{"compound": "RuO2 (ruthenium dioxide)", "space_group": "#205", "method": "DFT (PBEsol)", "lattice constant a [Å]": 4.817, "experiment": "a = 4.859 Å (time-of-flight neutron powder diffraction)"}